Simulation summary

Within GW (G₀W₀@r²SCAN), ordered In$_{0.5}$Ga$_{1.5}$Al$_{2}$N$_{3}$P [Cm] is found to have a calculated band-gap energy of 0.83 eV.

a (110)-oriented intermetallic Sc$_{3}$PdNi$_{2}$ surface [P4/mmm] (slab thickness = 9.0 Å) was studied in SCAN+rVV10 (remark: doubtful: it includes the strain energy of another functional's geometry), where its γ$_{surf}$ equals 1.54 J/m2.

ordered Au$_{2}$Si$_{0.5}$Ge$_{0.5}$O$_{3}$ [P1] was studied in MACE-MPA-0 (machine-learned potential) (remark: doubtful: it relaxed to a cell whose proportions differ from the given one's by over 8%), where its modulus of rigidity (Hill average) equals 17.14 GPa, its Young's modulus (Voigt–Reuss–Hill average) equals 47.04 GPa, its highest zone-center phonon frequency of the computed cell equals 939.9 1/cm, its energy relative to the composition-weighted average of Au$_{2}$GeO$_{3}$ and Au$_{2}$SiO$_{3}$ in their Cc forms equals 3.284 meV/atom, its Poisson's ratio (Voigt–Reuss–Hill average) equals 0.372 and its polycrystalline longitudinal elastic wave velocity v$_{l}$ equals 3.115 km s⁻¹.

Within GGA-PBEsol, a (110) film of Cs2TlVF6 (about 13 Å thick, with Br for the outermost F) is found to have a work function of 4.38 eV.

Within r²SCAN+D3(BJ), a sheet of HfSSe [P21/m] (1 layer) is found to have a mean NN distance of 2.570 Å, a height difference Δz between the highest and lowest atoms of 3.252 Å, a lattice parameter a of 3.692 Å and a lattice parameter b of 12.76 Å.

Within MACE-MPA-0 (machine-learned potential), the neutral nitrogen interstitial in scandium oxide Sc$_{3}$O [P6$_{3}$22] (24-atom cell, O-rich growth conditions) is found to have an E$_{form}$ of -3.24 eV.

Phosphorus substituting for sulfur in Cu$_{2}$ZnAsS$_{4}$ [I$\bar{4}$2m] (site fraction 1/16) was studied in HSE (remark: doubtful: the cells may differ in a second way, such as a distortion that only some of them made, so their differences needn't come from the stated change), where its substitution energy equals 0.33 eV.

Within rSCAN, a (010)-oriented Sn$_{2}$BiSbTe$_{5}$ surface [Cm] (slab thickness = 6.2 Å) is found to have an EA of 3.71 eV.

Within r²SCAN, intermetallic MoPdRh$_{7}$ [Imm2] is found to have a theoretical density of 12.16 g/cm3, a mean NN distance of 2.643 Å, a lattice parameter a of 3.820 Å, a lattice parameter b of 8.120 Å, a unit-cell edge length c of 8.123 Å and an average nearest-neighbor distance around Pd (CN = 12) of 2.735 Å.

Within LDA, the platinum palladium germanide Pt$_{2}$PdGe$_{4}$ [R$\bar{3}$m] is found to have a calculated band-gap energy of 0.00 eV.

Within PET-MAD-S 1.6 (machine-learned potential), the (100) surface of AlB2P2As [C2] (15.4 Å film) is found to have a γ$_{surf}$ of 1.29 J/m2.

Within GGA-PBEsol, a (110)-oriented K2 P1 Rb1 surface [Fm-3m] (14.0 Å thick layer) is found to have a γ$_{surf}$ of 0.30 J/m2.

Within GGA-PBEsol, ordered Mg$_{0.5}$Cd$_{0.5}$Te [P4/mmm] is found to have a mean density of states in a window of roughly ±0.4 eV centred on E$_{F}$ of 0.342 states/eV per atom and an energy relative to the composition-weighted average of CdTe and MgTe in their Fm$\bar{3}$m forms of 10.07 meV/atom.

the yttrium bismuth oxide Y$_{2}$BiO$_{2}$ [Fmmm] was studied in MS0 (remark: doubtful), where its mean density of states in a window of roughly ±0.4 eV centred on E$_{F}$ equals 0.132 states/eV per atom.

The (100) surface of Y2Pd2Cu3 [C2/m] (8.9 Å film) was studied in r²SCAN, where its γ$_{surf}$ equals 1.31 J/m2.

The (10-10) surface of Sc4RhInGa2 [R-3m] (4.1 Å film) was studied in HSE12s, where its calculated band-gap energy equals 0.00 eV.

ordered Hf$_{0.2}$Zr$_{0.6}$Ti$_{0.2}$N [I4mm] was studied in r²SCAN, where its mean density of states in a window of roughly ±0.4 eV centred on E$_{F}$ equals 0.358 states/eV per atom.

Within MACE-MPA-0 (machine-learned potential), intermetallic Sr$_{2}$RhZn [R3m] is found to have a lowest optical-branch frequency at the BZ center (negative for an imaginary mode) of 70.22 1/cm.

Within HSE, a (010) slab of copper iodide Cu$_{2}$I$_{3}$ [Cc] (slab thickness = 6.1 Å) is found to have a work function of 6.50 eV.

Within r²SCAN+D4, sulfur substituting for nitrogen (site 4 of 5) in In$_{3}$Ga$_{3}$N$_{5}$As [Cm] (site fraction 1/15) is found to have a substitution energy of -1.20 eV.

a (100)-oriented InAl$_{2}$P$_{2}$Sb surface [Imm2] (slab thickness = 12.3 Å) was studied in mTASK, where its ionisation energy equals 5.12 eV.

Within GGA-PBEsol, the (11-20) surface of RbY2TlS4 [P-6m2] (4.0 Å film) is found to have a γ$_{surf}$ of 0.52 J/m2.

Within AM05, the (100) surface of Pb7S2Se2Te3 [P-1] (8.9 Å film) is found to have an EA of 3.92 eV.

Within r²SCAN, a (110)-oriented intermetallic Ti$_{2}$NbSn surface [Ama2] (slab thickness = 4.3 Å) is found to have a mean density of states in a window of roughly ±0.2 eV centred on E$_{F}$ of 1.206 states/eV per atom.

A (010) slab of sodium mercury selenide NaHgSe [C2/m] (slab thickness = 10.7 Å) was studied in LDA, where its EA equals 3.49 eV.

Antimony substituting for nitrogen (site 6 of 8) in yttrium scandium nitride YScN$_{2}$ [Pmm2] (site fraction 1/16) was studied in r²SCAN+D3(BJ) (remark: doubtful: it includes the strain energy of another functional's geometry), where its substitution energy equals 7.92 eV.

a (010)-oriented intermetallic MoPtPd surface [Imm2] (slab thickness = 9.8 Å) was studied in EAM (force field), where its γ$_{surf}$ equals 1.93 J/m2.

A (100) slab of cesium bromide CsBr$_{2}$ [I4/mmm] (slab thickness = 12.2 Å) was studied in HSE, where its ionisation energy equals 5.86 eV.

Within GGA-PBEsol, the (001) surface of Mg2PdSn2 [I41/amd] (19.6 Å film) is found to have a work function of 3.98 eV.

Within GGA-PBEsol, Mg$_{2}$SbAsTe$_{4}$Br$_{2}$ [Cm] (remark: doubtful) is found to have a conduction-band effective mass of 0.23 m0.

Within LDA, a (11$\bar{2}$0) slab of hafnium zinc nitride Hf$_{2}$ZnN [R$\bar{3}$m] (slab thickness = 4.8 Å) (remark: doubtful: it includes the strain energy of another functional's geometry) is found to have a γ$_{surf}$ of 2.56 J/m2.

Experiment gives undoped Bi2OS2 (tetragonal layered, CeOBiS2 type, P4/nmm) a band gap of 0.99 eV (powder, diffuse reflectance). Lead substituting for bismuth (3-fold site) in Bi$_{2}$OS$_{2}$ [Cmc2$_{1}$] (site fraction 1/12) was studied in r²SCAN, where its calculated largest energy gap near the Fermi level equals 1.669 eV and its calculated HOMO-LUMO gap equals 0.000 eV.